Measurements on Ge3N4 (Fd-3m) find a = 8.213 Å (γ, spinel). Calculations on γ-Ge3N4 in Fd-3m with r²SCAN yield an a-axis lattice constant of 8.215 Å.
Measurements on OsSe2 (Pa-3) find a = 5.93 Å (C2 (pyrite type)). With RPBE, we obtain for osmium selenide (OsSe₂) in Pa3̄ an a-axis lattice constant of 6.043 Å.
When Ni2TaAl (Fm-3m) is measured, a = 5.96 Å. With BEEF-vdW, we obtain for Heusler Ni₂TaAl an a-axis lattice constant of 6.002 Å.
Experiment gives LiCrGe2O6 (P21/c) a = 9.792, b = 8.715, c = 5.335 Å (monoclinic pyroxene, low-temperature, 2 K, neutron powder diffraction, on the paper's own axes). Calculations on LiCrGe2O6 in P21/c with r2SCAN+D3 yield an a-axis lattice constant of 9.512 Å, a b-axis lattice constant of 8.690 Å, a c of 5.311 Å and a lattice angle β of 103.02 deg.
Measurements on TiPd3 (P63/mmc) find a = 5.489, c = 8.964 Å. With r²SCAN, we obtain for D024 TiPd₃ an a-axis lattice constant of 5.506 Å and a c of 8.993 Å.
With B3LYP, we obtain for thallium tantalum sulfide (Tl₄Ta₂S₁₁) in P1̄ an a-axis lattice constant of 8.500 Å, a b-axis lattice constant of 9.588 Å, a c of 13.831 Å, a unit-cell parameter α of 71.79 deg, a lattice angle β of 88.62 deg and a γ of 83.82 deg.
When Cs2HgSe2 (Pbam) is measured, a = 8.185, b = 10.33, c = 4.711 Å (100 K, diffraction, on the paper's own axes). With HSEsol, we obtain for cesium mercury selenide (Cs₂HgSe₂) in Pbam an a-axis lattice constant of 8.213 Å, a b-axis lattice constant of 10.335 Å and a c of 4.716 Å.
When KIO4 (I41/a) is measured, a = 5.726, c = 12.607 Å (single crystal, 297 K, single-crystal X-ray diffraction). With GGA-PBEsol, we obtain for KIO4 in I41/a an a-axis lattice constant of 5.753 Å and a c of 12.447 Å.
Experiment gives MoF5 (C2/m) a = 9.65, b = 14.245, c = 5.31 Å (293 K, powder XRD, on the paper's own axes). With vdW-DF2, we obtain for MoF5 in C2/m an a-axis lattice constant of 9.667 Å, a b-axis lattice constant of 14.482 Å, a c of 5.147 Å and a lattice angle β of 96.92 deg.
Experiment gives Ba3InS4Cl (I4/mcm) a = 8.361, c = 14.381 Å (296 K, diffraction). Calculations on Ba₃InS₄Cl in I4/mcm with HSEsol yield an a-axis lattice constant of 8.278 Å and a c of 14.311 Å.
In experiments on Ba5(BO3)3F (Pnma), a = 7.608, b = 14.83, c = 10.287 Å (orthorhombic, Sr5(BO3)3F type, Pnma setting, X-ray diffraction, on the paper's own axes). With vdW-DF3-opt2, we obtain for Ba₅(BO₃)₃F in Pnma an a-axis lattice constant of 7.573 Å, a b-axis lattice constant of 14.738 Å and a c of 10.285 Å.
In the lab, CuTe (Pmmn) shows a = 3.15 Å (powder X-ray diffraction, on the paper's own axes). Calculations on vulcanite CuTe with revTPSS yield an a-axis lattice constant of 3.168 Å, a b-axis lattice constant of 3.937 Å and a c of 7.137 Å.